Simulation summary

BaEuCu2Se2F2 in P4mm
functional: PBEsol
lattice parameter a: 4.064 Å
length of lattice vector c: 8.837 Å
crystal density: 6.967 g cm⁻³
average distance from each atom to its closest neighbor: 2.495 Å

CaPt2ZnSi in P4/nmm, tetragonal
functional: r2SCAN
lattice parameter a: 4.122 Å
length of lattice vector c: 10.50 Å
crystal density: 9.751 g cm⁻³
average distance from each atom to its closest neighbor: 2.565 Å

monoclinic Cu2SiS3 in Cc, -1.5% biaxial strain in the (001) plane
functional: HSE06
lattice parameter a: 6.256 Å
b-axis length: 11.06 Å
length of lattice vector c: 6.348 Å
crystal density: 3.982 g cm⁻³
average distance from each atom to its closest neighbor: 2.166 Å
minimum distance from Cu to its nearest neighbors: 2.275 Å
expt.: Cu2SiS3 (low-temperature form, Cc): a = 5.29, c = 10.156 Å (298 K, on the paper's own axes); unstrained Cu2SiS3 (low-temperature, Cc): density 3.63 g/cm³

LaCrC2 in Amm2, spins parallel
functional: PBEsol
lattice parameter a: 4.087 Å
b-axis length: 4.646 Å
length of lattice vector c: 5.949 Å
crystal density: 6.319 g cm⁻³
average distance from each atom to its closest neighbor: 1.874 Å

Mo2WCo5Ni4 in Pmm2, orthorhombic, pressurized to 6 GPa
functional: r2SCAN
lattice parameter a: 3.513 Å
b-axis length: 3.619 Å
length of lattice vector c: 10.56 Å
crystal density: 11.19 g cm⁻³
average distance from each atom to its closest neighbor: 2.472 Å
minimum distance from Ni to its nearest neighbors: 2.472 Å

W3Ti2Si2C7 in R3m, rhombohedral
functional: r2SCAN
lattice parameter a: 3.198 Å
length of lattice vector c: 57.99 Å
crystal density: 7.636 g cm⁻³
average distance from each atom to its closest neighbor: 1.967 Å
minimum distance from W to its nearest neighbors: 1.983 Å
maximum distance from W to its first-shell neighbors: 2.088 Å

trigonal barium silicide, (11-20) in-plane biaxial strain of +0.75%
functional: r2SCAN
lattice parameter a: 4.073 Å
length of lattice vector c: 5.416 Å
crystal density: 4.154 g cm⁻³
average distance from each atom to its closest neighbor: 2.735 Å
minimum distance from Ba to its nearest neighbors: 3.320 Å
maximum distance from Ba to its first-shell neighbors: 3.336 Å
expt.: BaSi2 (high-pressure form, EuGe2 type, P-3m1): a = 4.047, c = 5.33 Å (X-ray diffraction), density 4.26 g/cm³

Ruddlesden–Popper Sr4Cr3O10, (001) in-plane biaxial strain of +1.6%
functional: r2SCAN
remark: not the ground state
lattice parameter a: 3.899 Å
length of lattice vector c: 27.20 Å
crystal density: 5.355 g cm⁻³
average distance from each atom to its closest neighbor: 2.065 Å
minimum distance from O to its nearest neighbors: 1.833 Å
maximum distance from O to its first-shell neighbors: 1.950 Å

Mn2Rh3Sb in P-3m1, trigonal
functional: PBEsol
lattice parameter a: 4.341 Å
length of lattice vector c: 5.359 Å
crystal density: 10.26 g cm⁻³
average distance from each atom to its closest neighbor: 2.619 Å

Pt2Se3 in R-3m, rhombohedral
functional: r2SCAN+D3(BJ)
lattice parameter a: 3.739 Å
length of lattice vector c: 49.89 Å
crystal density: 10.35 g cm⁻³
average distance from each atom to its closest neighbor: 2.483 Å
minimum distance from Se to its nearest neighbors: 2.437 Å
maximum distance from Se to its first-shell neighbors: 2.519 Å

N (elemental nitrogen) in Pa-3, cubic
functional: r2SCAN+D3(BJ)
lattice parameter a: 5.406 Å
crystal density: 1.178 g cm⁻³
expt.: a = 5.67 Å (simple cubic, 21 K), density 1.026 g/cm³ (solid, solid, low temperature)

Hg5S2Te3 in I-4m2, tetragonal
functional: r2SCAN
lattice parameter a: 4.500 Å
length of lattice vector c: 31.25 Å
crystal density: 7.610 g cm⁻³
average distance from each atom to its closest neighbor: 2.704 Å
minimum distance from Te to its nearest neighbors: 2.815 Å
maximum distance from Te to its first-shell neighbors: 2.824 Å

TiSn3S7Se in R3m, rhombohedral, ε_[0001] = -1%, uniaxial
functional: HSE06
lattice parameter a: 7.454 Å
length of lattice vector c: 17.24 Å
crystal density: 4.248 g cm⁻³
average distance from each atom to its closest neighbor: 2.506 Å
minimum distance from Sn to its nearest neighbors: 2.562 Å
maximum distance from Sn to its first-shell neighbors: 2.671 Å

S in Pnnm, at 6 GPa
functional: r2SCAN+D3(BJ)
lattice parameter a: 4.090 Å
b-axis length: 8.761 Å
length of lattice vector c: 13.43 Å
crystal density: 2.656 g cm⁻³
average distance from each atom to its closest neighbor: 2.033 Å
minimum distance from S to its nearest neighbors: 2.030 Å
expt.: S (Pnnm): a = 4.725, b = 9.104, c = 14.532 Å (diffraction, on the paper's own axes); S (S12 (orthorhombic), Pnnm) at ambient pressure: density 2.036 g/cm³

CdHgZn6Te8 in Cm, monoclinic, ε_[010] = -3%, uniaxial
functional: r2SCAN
lattice parameter a: 30.16 Å
b-axis length: 4.255 Å
length of lattice vector c: 7.678 Å
crystal density: 6.015 g cm⁻³
average distance from each atom to its closest neighbor: 2.664 Å
minimum distance from Cd to its nearest neighbors: 2.772 Å

MgCdHg4S6 in Cm, monoclinic
functional: HSE06
lattice parameter a: 7.199 Å
b-axis length: 12.47 Å
length of lattice vector c: 6.787 Å
crystal density: 6.167 g cm⁻³
average distance from each atom to its closest neighbor: 2.515 Å
β (conventional cell): 90.01 deg

Sc2YB2N5 in R3m, rhombohedral, pressurized to 1.5 GPa
functional: r2SCAN
lattice parameter a: 2.903 Å
length of lattice vector c: 44.53 Å
crystal density: 4.147 g cm⁻³
average distance from each atom to its closest neighbor: 1.959 Å
average of the 3 shortest interatomic distances from the Y site: 2.237 Å

Al4CO4 (aluminium tetraoxycarbide) in Cmc2_1, orthorhombic, (001) in-plane biaxial strain of +1%
functional: HSE06
lattice parameter a: 5.791 Å
b-axis length: 8.637 Å
length of lattice vector c: 9.018 Å
crystal density: 2.708 g cm⁻³
average distance from each atom to its closest neighbor: 1.806 Å
minimum distance from C to its nearest neighbors: 1.906 Å
expt.: Al4CO4 (Cmc21): a = 5.76, b = 8.537, c = 9.121 Å (diffraction, on the paper's own axes)

YAu2GaAl in P4/nmm, tetragonal, (001) in-plane biaxial strain of +0.8%
functional: r2SCAN
lattice parameter a: 4.312 Å
length of lattice vector c: 10.54 Å
crystal density: 9.817 g cm⁻³
average distance from each atom to its closest neighbor: 2.667 Å
minimum distance from Y to its nearest neighbors: 3.259 Å
maximum distance from Y to its first-shell neighbors: 3.445 Å

Eu2Zn6Ge3 in P-62m, hexagonal
functional: PBE+U
lattice parameter a: 7.752 Å
length of lattice vector c: 4.257 Å

Hf2V3Cu in R-3m, rhombohedral
functional: r2SCAN
lattice parameter a: 5.017 Å
length of lattice vector c: 13.02 Å
crystal density: 10.06 g cm⁻³
average distance from each atom to its closest neighbor: 2.670 Å

TaS2 (tantalum disulphide) in R-3m, rhombohedral
functional: r2SCAN+D3(BJ)
lattice parameter a: 3.364 Å
length of lattice vector c: 35.91 Å
crystal density: 6.938 g cm⁻³
average distance from each atom to its closest neighbor: 2.465 Å
shortest interatomic distance involving Ta: 2.465 Å
expt.: a = 3.335, c = 35.85 Å (6R); TaS2 (phase not stated): density 6.9 g/cm³

La2FeAlO6 in Fm-3m
functional: PBEsol
lattice parameter a: 7.620 Å
crystal density: 6.856 g cm⁻³
average distance from each atom to its closest neighbor: 2.042 Å

MgV2F12 in I-42d, tetragonal
functional: PBE+U
lattice parameter a: 7.555 Å
length of lattice vector c: 15.85 Å

LiBSe2 in I-42d, tetragonal, ε_[001] = -1%, uniaxial
functional: HSE06
lattice parameter a: 5.670 Å
length of lattice vector c: 8.717 Å
crystal density: 4.165 g cm⁻³
average distance from each atom to its closest neighbor: 2.184 Å
minimum distance from Li to its nearest neighbors: 2.537 Å
maximum distance from Li to its first-shell neighbors: 2.537 Å

InGa7Se5S3 in P3m1, trigonal, pressurized to 3 GPa
functional: HSE06+D3
lattice parameter a: 3.671 Å
length of lattice vector c: 30.59 Å
crystal density: 5.089 g cm⁻³
average distance from each atom to its closest neighbor: 2.408 Å
minimum distance from S to its nearest neighbors: 2.347 Å
maximum distance from S to its first-shell neighbors: 2.463 Å

epsilon-iron monosilicide in P2_13, cubic, pressurized to 4 GPa
functional: r2SCAN
lattice parameter a: 4.382 Å
crystal density: 6.627 g cm⁻³
average distance from each atom to its closest neighbor: 2.247 Å
minimum distance from Fe to its nearest neighbors: 2.247 Å
maximum distance from Fe to its first-shell neighbors: 2.688 Å
(V − V_0)/V_0: -1.562 %
expt.: FeSi (B20, P213) at ambient pressure: a = 4.489 Å (298 K); FeSi (P213) at ambient pressure: density 6.1 g/cm³

Ba6SSe3Te2 in C2/m, monoclinic, (100) in-plane biaxial strain of -1.6%
functional: HSE06
lattice parameter a: 20.85 Å
b-axis length: 4.678 Å
length of lattice vector c: 9.391 Å
crystal density: 5.018 g cm⁻³
average distance from each atom to its closest neighbor: 3.272 Å
minimum distance from Ba to its nearest neighbors: 3.229 Å

C2H4N2S2 in P2_1/c, monoclinic
functional: r2SCAN+D3(BJ)
remark: doubtful
lattice parameter a: 3.940 Å
b-axis length: 7.880 Å
length of lattice vector c: 8.140 Å

Sm2Mn2In in P4/mbm
functional: PBE
lattice parameter a: 7.476 Å
length of lattice vector c: 4.122 Å

beta-HgS in F-43m, -3.6% uniaxial strain along [111]
functional: r2SCAN
lattice parameter a: 5.914 Å
crystal density: 7.484 g cm⁻³
average distance from each atom to its closest neighbor: 2.559 Å
minimum distance from S to its nearest neighbors: 2.559 Å
maximum distance from S to its first-shell neighbors: 2.574 Å
mean ε_trans: 1.143 %
expt.: unstrained HgS (metacinnabar, F-43m): density 7.712 g/cm³ (X-ray); unstrained HgS (sphalerite, F-43m): a = 5.852 Å (298 K)

Ce2CuRuSi2 in P-4m2, tetragonal, (001) in-plane biaxial strain of +1.5%
functional: PBEsol
lattice parameter a: 4.117 Å
length of lattice vector c: 6.648 Å
crystal density: 7.382 g cm⁻³
average distance from each atom to its closest neighbor: 2.643 Å
minimum distance from Si to its nearest neighbors: 2.447 Å
maximum distance from Si to its first-shell neighbors: 2.447 Å